Simulation summary

Crystal	Symmetry	System	Method	Remark	Result	lab value
HfCo4Ge6	I-42m, tetragonal	-	r2SCAN meta-GGA	-	lattice constant a 6.142 Å; lattice constant c 8.530 Å	-
BiAlTe3	P2_1/m, monoclinic	(010) surface, film thickness 16.6 Å	HSE06 hybrid DFT	-	electron affinity 4.1 eV	-
D022 VAl3	-	zinc on the aluminum site (site 2 of 2), 1/27 substitution	DFT-LDA	doubtful: it includes the strain energy of another functional's geometry	substitution energy 0.3 eV	-
HfZrTiPd2Ni2As4	Pm, monoclinic	-	r2SCAN meta-GGA	-	energy of mixing from Zr2TiPd2Ni2As4 and Hf2TiPd2Ni2As4 in the Pm structure 0.628 meV/atom	-
ScZn3InO6	R3m, rhombohedral	neutral oxygen vacancy (site 4 of 6), simulation box of 33 atoms	DD-RSH-CAM	doubtful	calculated widest gap near the Fermi level 1.841 eV	-
Cu8Sb	-	(110) film, about 11 Å thick, with Mn for the outermost Cu	HISS	-	work function 4.2 eV	-
TaNbSe8	P422, tetragonal	sulfur on the selenium site, 12.5% S substitution	DFT (PBEsol)	-	density of states within about 0.4 eV of the Fermi level 0.266 states/eV per atom	-
Co4Cu	I4/m, tetragonal	(110) surface, film thickness 11.7 Å	r2SCAN meta-GGA	-	magnetic moment 1.5 μB per atom	-
VMo2	P2_1/m, monoclinic	(001) surface, film thickness 14.9 Å	HISS	-	work function 4.1 eV	-
Mg2Rh	I4/mmm, tetragonal	neutral magnesium vacancy, 27-atom host supercell, Mg-rich regime	DFT (PBEsol)	doubtful	formation energy 2.3 eV	-
Ga3NPAs	P3m1, trigonal	neutral interstitial hydrogen atom, 48-site supercell, all Δμ = 0 relative to the elemental phases	r²SCAN+D3(BJ)-ATM	-	formation energy -0.2 eV	-
TiNiSi4	C2/m, monoclinic	neutral nickel-on-silicon antisite defect (next to 3 Si and 4 Ti), 36-site supercell, all Δμ = 0 relative to the elemental phases	BEEF-vdW	doubtful: it includes the strain energy of another functional's geometry	formation energy 0.5 eV	-
UFe8Al4	C2/m, monoclinic	neutral aluminum-on-iron antisite defect (site 2 of 2), simulation box of 26 atoms	DFT (PBEsol)	doubtful	density of states within about 0.4 eV of the Fermi level 0.917 states/eV per atom; spin polarisation near the Fermi level -21.76 %; net spin moment of the cell 20.98 μB; largest spin moment on one atom 2.241 μB	-
Y2Hf2N3	C2/m, monoclinic	neutral nitrogen vacancy (next to 3 Hf and 3 Y), simulation box of 35 atoms	r2SCAN meta-GGA	-	density of states within about 0.4 eV of the Fermi level 0.397 states/eV per atom	-
CuPt-ordered InGaSb2	-	(11-20) surface, film thickness 8.9 Å	DFT-LDA	-	electron affinity 4.1 eV	-
BaAgGa3	I4mm	-	r2SCAN meta-GGA	-	formation energy -0.4 eV per atom	-
V2WFe	Fm-3m	(110) surface, 10.4 Å film	r²SCAN+rVV10	doubtful: the reference from which the result counts may be unsound	surface energy 2.8 J/m²	-
Zr2WVC4	R3m, rhombohedral	(11-20) surface, film thickness 7.9 Å	DFT (PBEsol)	-	density of states within about 0.2 eV of the Fermi level 0.405 states/eV per atom	-
MgPtCuIn	F-43m, cubic	(110) surface, film thickness 6.7 Å	DFT (PBEsol)	-	density of states within about 0.2 eV of the Fermi level 0.431 states/eV per atom	-
InGa6P7	P1, triclinic	-	DD-r²SCANH	-	calculated widest gap near the Fermi level 2.387 eV; calculated gap between filled and empty levels 2.387 eV	-
Ga5Al2As4Sb3	Cm	-	HSE06 hybrid DFT	-	calculated widest gap near the Fermi level 0.276 eV; calculated gap between filled and empty levels 0.276 eV	-
Nb2CSb	R-3m, rhombohedral	(11-20) surface, film thickness 8.2 Å	MS-PBEl	doubtful: it includes the strain energy of another functional's geometry	surface energy 2.0 J/m²	-
NbV3Se8	Imm2, orthorhombic	-	rVV10	-	formation energy -0.7 eV per atom	-
Cd2Hg2ZnSe3S2	Cm, monoclinic	-	r2SCAN meta-GGA	-	hole mass (harmonic mean over directions) 0.159 m_e; energy of mixing from Cd2Hg2ZnS5 and Cd2Hg2ZnSe5 in the Cm structure 3.413 meV/atom	-
orthorhombic perovskite LaInO3	-	-	r2SCAN meta-GGA	-	volume 14 Å³ per atom	volume = 13.97 Å³/atom (295 K, diffraction)
Nb3Mo4	R-3, rhombohedral	-	vdW-DF2	-	density of states within about 0.4 eV of the Fermi level 0.635 states/eV per atom	-
W2RhCo	I4/mmm, tetragonal	titanium on the tungsten site, 1/16 substitution	HSE06 hybrid DFT	-	density of states within about 0.4 eV of the Fermi level 0.442 states/eV per atom	-
Hf2TaIr	P4/mmm	-	mBEEF	-	density of states within about 0.4 eV of the Fermi level 0.846 states/eV per atom	-
In3Ga2As2Sb3	Imm2, orthorhombic	neutral gallium vacancy (site 1 of 2), simulation box of 30 atoms	r2SCAN meta-GGA	-	mean outward shift of the defect site's first shell of neighbours -0.188 Å; largest shift of a host atom 0.385 Å	-
Ti3ZnN	P6_3/mmc, hexagonal	(10-10) surface, film thickness 19.6 Å	HSE06 hybrid DFT	-	density of states within about 0.2 eV of the Fermi level 0.344 states/eV per atom	-
Ca2Pt4Zn3Ga	P-4m2, tetragonal	neutral platinum vacancy (site 1 of 3), 30-site supercell, all Δμ = 0 relative to the elemental phases	r2SCAN meta-GGA	-	formation energy 1.7 eV	-
Mg2SiO4	P-3m1, trigonal	gold on the silicon site, 1/6 substitution	AM05	-	calculated widest gap near the Fermi level 1.868 eV; calculated gap between filled and empty levels 0.681 eV	undoped Mg2SiO4 (forsterite, Pnma): band gap = 8.7 eV (300 K, normal-incidence specular reflectance)